First-principles data

Task: estimate the DFT-PBE result for Pb₆S₅Se (C2/m) (remark: doubtful: the gap is so narrow that the bands may be inverted).
Answer: hole mass (harmonic mean over directions) 0.106 m_e

Task: estimate the DFT (r2SCAN) result for a neutral Sc vacancy (site 1 of 2) in ordered Sc₀.₇₅Al₀.₂₅N (C2/m) (cell size N_atoms = 32).
Answer: calculated widest gap near the Fermi level 1.219 eV and calculated gap between filled and empty levels 0.000 eV

Q: What does DFT (r2SCAN) give for In₂Ga₂SbP₃ (Cmm2)?
A: The volume is 25.0 Å³ per atom.

Q: What does DFT-PBEsol give for a substitutional Si impurity at the N site (next to 3 Ge and 1 Sn) in SnGe₂N₄ (Imma) (1-in-16 replacement)?
A: The lattice constant a is 6.005 Å, the lattice constant b is 6.208 Å, the lattice constant c is 8.917 Å, the mean distance from the doped site to its 4 nearest neighbours is 2.111 Å and the change in volume per atom is 7.269 %.

In the lab, MnO (R-3m) shows an ordered moment of 4.7 μB (NaCl type, rhombohedrally distorted, for Mn).
Task: estimate the LAK result for MnO (R-3m).
Answer: largest spin moment on one atom 4.450 μB

Q: What does DFT-PBE give for a neutral Pt vacancy in IrPtO₄ (P-3m1) (cell size N_atoms = 24)?
A: The density of states within about 0.4 eV of the Fermi level is 0.642 states/eV per atom.

Q: What does DFT (LDA) give for a (11-20)-oriented surface of ordered PbS₀.₅Te₀.₅ (R-3m) (4.4 Å slab)?
A: The ionization potential is 4.86 eV.

Task: estimate the DFT (r2SCAN) result for CoRuCu₂Al₈ (I4/mmm) (remark: doubtful: it includes the strain energy of another functional's geometry).
Answer: energy of mixing from RuCuAl4 and CoCuAl4 in the P4/mmm structure 5.515 meV/atom

Task: estimate the DFT (r2SCAN) result for a (10-10)-oriented surface of AuInO₂ (R-3m) (3.8 Å slab).
Answer: surface energy 1.39 J/m²

Task: estimate the PET-OMat-S (machine-learned potential) result for the (001) surface of SrCaSi (Pnma) (9.0 Å film).
Answer: surface energy 0.54 J/m²

Q: What does AM05 give for a (001)-oriented surface of ZrTa₂C₃ (Immm) (19.3 Å slab)?
A: The work function is 4.04 eV.

Q: What does DFT-PBE give for the (110) surface of L10 MnGa (P4/mmm) (11.5 Å film)?
A: The mean distance to the nearest neighbour is 2.628 Å, the distance between the film's outermost nuclei is 9.976 Å and the shortest distance between two atoms is 2.615 Å.

In the lab, WP2 (Cmc21) shows a volume of 14.64 Å³/atom (diffraction).
Task: estimate the MACE-MPA-0 (machine-learned potential) result for WP2 (Cmc21).
Answer: volume 14.6 Å³ per atom

In experiments on Cd0.5Zn0.5Se (alloy, F-43m), the band gap is 2.1 eV (experimental value quoted from Adachi's 2009 compilation).
Task: estimate the DFT (LDA) result for ordered Cd₀.₅Zn₀.₅Se (R3m).
Answer: calculated widest gap near the Fermi level 0.593 eV and calculated gap between filled and empty levels 0.593 eV

Q: What does DFT-PBE give for Mn (Im-3m) (remark: doubtful)?
A: The density of states within about 0.4 eV of the Fermi level is 1.968 states/eV per atom.

Task: estimate the AM05 result for a (110)-oriented surface of HfPdAl (F-43m) (4.3 Å slab) (remark: doubtful: it includes the strain energy of another functional's geometry).
Answer: surface energy 1.82 J/m²